We ran HSE06 on Rb2BiCl3F2 (No. 11) and found that its theoretical band-gap energy is 5.07 eV.
We ran r²SCAN on LiMgPdSi (No. 216) and found that its formation energy from the elements is -0.52 eV per atom.
Experiment gives CaMg2N2 (P-3m1) a band gap of 3.25 eV (powder, optical reflectance). We ran HSE06 on CaMg2N2 (No. 164) and found that its theoretical E_g^dir is 3.26 eV.
When RbLaO2 (No. 166) is calculated with r²SCAN, the static k value is 18.7.
When CsCu2S2 (No. 139) is calculated with r²SCAN, the ρ is 4.96 g/cm3, the decomposition energy (negative if stable) is -8 meV atom⁻¹ and the N(E_F) is 0.62 per eV per atom.
When ordered Sn0.75Si0.25O2 (No. 65) is calculated with a calculation of effective masses (r²SCAN on HSE06's structure, without spin-orbit coupling), the avg. m_h* is 1.74 m0, the electron density-of-states effective mass is 0.26 m0, the effective electron mass m_n* in the direction of lowest mass is 0.23 m0, the maximum directional electron effective mass is 0.29 m0, the vertical energy gap from the conduction band edge to the next band up is 3.61 eV and the hole density-of-states effective mass is 1.67 m0.
Experimentally, V2O5 (layered V2O5 (PDF 41-1426), Pmmn) has a highest zone-centre phonon of 996 cm⁻¹ (powder, operando Raman spectroscopy). We ran r²SCAN on V2O5 (No. 115) (remark: without LO-TO splitting) and found that its ω_max(Γ) is 1010 cm-1.
We ran r²SCAN on Sc2CI (No. 194) and found that its formation energy from the elements is -0.90 eV per atom.
When AcZn3N3 (No. 176) is calculated with a calculation of effective masses (r²SCAN on HSE06's structure, without spin-orbit coupling), the avg. m_h* is 0.37 m0, the electron density-of-states effective mass is 0.22 m0, the effective electron mass m_n* in the direction of lowest mass is 0.17 m0, the maximum directional electron effective mass is 0.29 m0, the vertical energy gap from the conduction band edge to the next band up is 0.99 eV and the hole density-of-states effective mass is 0.58 m0.
When BaPdAs2 (Cmcm) is calculated with r²SCAN, the ω_max(Γ) without LO-TO splitting is 192 cm-1, the lowest optic-mode frequency ω_opt,min is 37 cm-1 and the frequency of Ba vibrating in phase with its periodic images is 91 cm-1.
We ran r²SCAN+D4 on Lu2Se2ClF (No. 63) and found that its magnetic moment per atom is 0.00 μB per atom.
We ran r²SCAN with spin-orbit coupling on PbBiO2Cl (No. 107) and found that its spin splitting at the top of the valence band with the r2SCAN meta-GGA is 8 meV, its conduction-band-edge spin splitting calculated with r²SCAN is 89 meV, its Rashba parameter at the conduction band minimum (r2SCAN) is 1.00 eV Å, its uniaxial spin fraction at the CB edge (r2SCAN) is 50 % and its overall proportion of CBM spin polarization along one axis from r2SCAN is 50 %.